Computed values

formula	space group	experimental value	functional	result
Bi4Al4Sc	#11	-	r²SCAN+rVV10	mean atomic volume 25.9 Å^3/atom
Hf3Te5	#2	-	r²SCAN+rVV10	formation energy -0.95 eV atom⁻¹
Nb2Se3	#182	-	DFT (r2SCAN)	shear modulus G 60 GPa; Young's modulus of elasticity 147 GPa
SrScZrN3	Pmmn	-	DFT (r2SCAN)	formation energy -1.73 eV atom⁻¹
chalcopyrite AIS	#122	volume = 24.16 Å³/atom (diffraction)	r²SCANh	mean atomic volume 24.6 Å^3/atom
SnGaV2	#139	-	DFT (r2SCAN)	largest atom-resolved magnetic moment 2.43 Bohr magnetons; saturation magnetization 0.00 T; absolute DOS spin polarization at E_F 0.00 %; energetic preference for ferromagnetism over the lowest-lying alternative ordering -290 meV per magnetic atom
Be19Rh40Si21	#87	-	DFT (r2SCAN)	calculated density 8.73 g/cm3; energy above the convex hull of competing phases 28 meV atom⁻¹; crystal binding energy relative to isolated atoms 5.68 eV atom⁻¹; D(E_F) 0.29 per eV per atom
niobium monofluoride	#12	-	r²SCAN+rVV10	magnetization M 0.00 Bohr magnetons per atom
AgCrGe2	#123	-	DFT (r2SCAN)	mean atomic volume 16.3 Å^3/atom
antiperovskite PtFe3N	-	saturation moment per atom = 1.58 μB (fcc)	DFT (r2SCAN)	magnetization M 1.75 Bohr magnetons per atom
Rh3B7O13Br	#219	-	DFT (r2SCAN)	formation energy -2.00 eV atom⁻¹
Sr2NaAsI2	#164	-	DFT (r2SCAN)	calculated density 4.12 g/cm3; crystal binding energy relative to isolated atoms 3.31 eV atom⁻¹
W2Fe2O9	#11	-	DFT (r2SCAN)	E(lowest collinear) − E(spin spiral) 0.0 meV per magnetic atom; twist rate of the spin spiral 0 ° per nm; spin-spiral turn angle between the closest neighbors that turn, measured from collinear alignment 0.00 °
Li2AgF6	P-1	-	hybrid DFT (HSE06)	computed electronic band gap 3.11 eV
BeNO3F	#19	-	r²SCAN+rVV10	bulk modulus K 11 GPa
HfMnCu2S4	#14	-	r²SCAN+rVV10	mean atomic volume 17.6 Å^3/atom